Simulation summary

Calculations on 1T-PtSe2 [P-3m1, No. 164] with r2SCAN+D3(BJ) yield a volume of 21 Å³ per atom. When it is measured, the volume is 20.18 Å³/atom (diffraction).
With PET-OMat-S+D3(BJ) (machine-learned potential), we obtain for BaCuBiTe3 [P21/m] a volume of 33 Å³ per atom.
Calculations on Ru2Rh3Pt2 [C2/m, No. 12] with r2SCAN yield a volume of 14 Å³ per atom.
Calculations on MgNi2Al [P4/mmm, No. 123] with PBEsol yield a volume of 13 Å³ per atom.
With r2SCAN, we obtain for MnRh2Pd6 [C2/m, No. 12] (remark: not the ground state) a volume of 15 Å³ per atom.
With r2SCAN, we obtain for Ca12SnSi3O4 [Im-3m] a volume of 21 Å³ per atom.
With r2SCAN, we obtain for Ta2RuPt [I4/mmm, No. 139] a volume of 16 Å³ per atom.
Calculations on Pd7SnPb7 [Pm, No. 6] with PBEsol yield a volume of 21 Å³ per atom.
With MS1, we obtain for FrK2H3 [P-3m1, No. 164] a volume of 27 Å³ per atom.
With PBEsol, we obtain for LiHg2GaTe4 [I-42m, No. 121] a volume of 32 Å³ per atom.
With PBEsol, we obtain for SrPtAl2 [R-3m] a volume of 22 Å³ per atom.
Calculations on BiSbGeO5 [Cm, No. 8] with r2SCAN yield a volume of 15 Å³ per atom.
Calculations on FeCo3Ga4 [P4/mmm, No. 123] with PBEsol yield a volume of 11 Å³ per atom.
Calculations on Ca2PF [Pmmn, No. 59] with PET-MAD-S 1.6 (machine-learned potential) yield a volume of 21 Å³ per atom.
With SevenNet-l3i5 (machine-learned potential), we obtain for ordered Rb0.2K0.8F [C2/m, No. 12] a volume of 21 Å³ per atom.
With GFN1-xTB (tight binding), we obtain for InGa5PAs5 [Cm, No. 8] a volume of 24 Å³ per atom.
With PET-OMat-S (machine-learned potential), we obtain for ZrMo2SiC4 [P3m1, No. 156] a volume of 13 Å³ per atom.
With r2SCAN, we obtain for NaFeGe2O6 [C2/c, No. 15] (remark: not the ground state) a volume of 12 Å³ per atom.
With HSE06, we obtain for PbCd2STe2 [P3m1, No. 156] a volume of 36 Å³ per atom.
Calculations on ordered Cd0.2Hg0.8S [I-4, No. 82] with PET-OMAD-S (machine-learned potential) yield a volume of 25 Å³ per atom.
With r2SCAN+D3(BJ), we obtain for AlAsSiS [P3m1, No. 156] a volume of 22 Å³ per atom.
With rVV10, we obtain for NiCO5 [P1, No. 1] a volume of 11 Å³ per atom.
With AM05, we obtain for ordered BaZr0.5Ti0.5O3 [Fm-3m, No. 225] a volume of 14 Å³ per atom.
With PBEsol, we obtain for Ca2Pd2TeSeO12 [C2, No. 5] a volume of 12 Å³ per atom.
Calculations on FrKI2 [R-3m] with HSE06 yield a volume of 54 Å³ per atom.
Calculations on Cs2MnSnTe4 [Fddd, No. 70] with SevenNet-0 (machine-learned potential) yield a volume of 45 Å³ per atom. Experiment gives Cs2MnSnTe4 (Fddd) a volume of 41.67 Å³/atom (diffraction).
Calculations on Mg2AlGaTe2Se3 [C2/m, No. 12] with r2SCAN+D3(BJ) yield a volume of 25 Å³ per atom.
Calculations on Mg2Pd3Sn2 [R3m] with PBEsol yield a volume of 18 Å³ per atom.
Calculations on KBrF6 [R-3m, No. 166] with HSE06 yield a volume of 16 Å³ per atom.
Calculations on Na4GaI5 [C2/m, No. 12] with LDA yield a volume of 32 Å³ per atom.
Calculations on α-SnS [Pnma] with r2SCAN+rVV10 yield a volume of 25 Å³ per atom. Experimentally, SnS (Pnma) has a volume of 24.31 Å³/atom (diffraction).
With SevenNet-l3i5 (machine-learned potential), we obtain for Mn4Rh3AuSb4 [P-43m] a volume of 20 Å³ per atom.